First-principles data

With SevenNet-l3i5 (machine-learned potential), we obtain for Hf3 O8 Ti1 [I-42m] a frequency of the lowest Γ-point optical mode (negative values denote imaginary frequencies) of 32.76 cm⁻¹.

Calculations on SrB6 (strontium hexaboride) [Pm-3m] (-0.8% uniaxial strain along [110]) with PET-OMAD-S (machine-learned potential) yield a frequency of the lowest Γ-point optical mode (negative values denote imaginary frequencies) of 204.0 cm⁻¹.

With SevenNet-0 (machine-learned potential), we obtain for Ni2 Pd1 Pt1 [C2/m] a frequency of the lowest Γ-point optical mode (negative values denote imaginary frequencies) of 96.08 cm⁻¹.

With MACE-MPA-0 (machine-learned potential), we obtain for Na3Bi (sodium bismuthide) [Fm-3m] a frequency of the lowest Γ-point optical mode (negative values denote imaginary frequencies) of 69.74 cm⁻¹.

Calculations on Hf1 Mo1 O4 [P2_1] with PET-OMat-S (machine-learned potential) yield a frequency of the lowest Γ-point optical mode (negative values denote imaginary frequencies) of 100.7 cm⁻¹.

Calculations on Co1 Ga5 Y1 [P4/mmm] with GGA-PBE yield a frequency of the lowest Γ-point optical mode (negative values denote imaginary frequencies) of 84.09 cm⁻¹.

With PET-OMat-S (machine-learned potential), we obtain for Al6 N8 Si1 Zn1 [Pm] a frequency of the lowest Γ-point optical mode (negative values denote imaginary frequencies) of 165.6 cm⁻¹.

Calculations on H2NiO2 [P-3m1] (+1.5% biaxial strain in the (0001) plane) with vdW-DF-C09 yield a frequency of the lowest Γ-point optical mode (negative values denote imaginary frequencies) of 329.9 cm⁻¹.

With rigid-ion Morse (force field), we obtain for Ca1 O6 Sn2 Sr1 [P4/mmm] a frequency of the lowest Γ-point optical mode (negative values denote imaginary frequencies) of -36.23 cm⁻¹.

With PET-OMAD-S (machine-learned potential), we obtain for Al5P4As [I-4m2] a frequency of the lowest Γ-point optical mode (negative values denote imaginary frequencies) of 81.15 cm⁻¹.

With GGA-PBEsol, we obtain for alpha-Ti [P63/mmc] a frequency of the lowest Γ-point optical mode (negative values denote imaginary frequencies) of 127.9 cm⁻¹.

With GGA-PBEsol, we obtain for Al1 Mg1 O5 P1 [P2_1/c] (+2.25% shear strain between [010] and [001]) a frequency of the lowest Γ-point optical mode (negative values denote imaginary frequencies) of 81.35 cm⁻¹.

Calculations on a sheet of AlCl3 (+1% biaxial strain in its plane) with r²SCAN yield a frequency of the lowest Γ-point optical mode (negative values denote imaginary frequencies) of 114.0 cm⁻¹.

Calculations on Ni1 Ti2 [Fm-3m] with GGA-PBEsol yield a frequency of the lowest Γ-point optical mode (negative values denote imaginary frequencies) of 227.9 cm⁻¹.

Calculations on Al7 In1 N8 [Pm] with GGA-PBE yield a frequency of the lowest Γ-point optical mode (negative values denote imaginary frequencies) of 103.9 cm⁻¹, an average electronic part of the relative permittivity of 4.900 and a long-wavelength refractive index n∞ averaged over polarisation directions of 2.214.

Measurements on LaAlO3 (R-3c) find a refractive index of 2 (at 1240 nm, spectroscopic ellipsometry). Measurements on LaAlO3 (phase not stated) find an electronic permittivity of 4. With GGA-PBEsol, we obtain for LaAlO3 (LAO) [I4/mcm] a frequency of the lowest Γ-point optical mode (negative values denote imaginary frequencies) of -27.00 cm⁻¹, an average electronic part of the relative permittivity of 4.761, a long-wavelength refractive index n∞ averaged over polarisation directions of 2.182 and a Δn (ne − no) of 0.034.

With vdW-DF-C09, we obtain for CdCl2-type NiCl2 [R-3m] (-2% biaxial strain in the (0001) plane) a frequency of the lowest Γ-point optical mode (negative values denote imaginary frequencies) of 180.0 cm⁻¹.

With PET-OMAD-S (machine-learned potential), we obtain for Al1 As1 Ga1 N1 [P-6m2] a frequency of the lowest Γ-point optical mode (negative values denote imaginary frequencies) of -372.4 cm⁻¹.

With rigid-ion Morse (force field), we obtain for cuprite copper(I) oxide (+1.5% uniaxial strain along [111]) a frequency of the lowest Γ-point optical mode (negative values denote imaginary frequencies) of -29.87 cm⁻¹.

Calculations on In3PAsSb [Imm2] with GGA-PBEsol yield a frequency of the lowest Γ-point optical mode (negative values denote imaginary frequencies) of 38.95 cm⁻¹.

Calculations on B2 Co3 Zr1 [P6/mmm] with r²SCAN yield a frequency of the lowest Γ-point optical mode (negative values denote imaginary frequencies) of 146.9 cm⁻¹.

In experiments on unstrained TiO2 (rutile, P42/mnm), the electronic permittivity is 7.37 (weighted mean over directions) and the refractive index is 2.7 (pigment). With r²SCAN, we obtain for rutile TiO2 [P42/mnm] (-1% biaxial strain in the (001) plane) a frequency of the lowest Γ-point optical mode (negative values denote imaginary frequencies) of 85.19 cm⁻¹, an average electronic part of the relative permittivity of 7.036 and a long-wavelength refractive index n∞ averaged over polarisation directions of 2.652.

Calculations on AgTaO3 (silver tantalate) [Pm-3m] (-3% biaxial strain in the (001) plane) with GGA-PBEsol yield a frequency of the lowest Γ-point optical mode (negative values denote imaginary frequencies) of -199.2 cm⁻¹.

Calculations on Fe2 Pd1 Ti1 [P4mm] with MACE-MPA-0 (machine-learned potential) yield a frequency of the lowest Γ-point optical mode (negative values denote imaginary frequencies) of 130.5 cm⁻¹.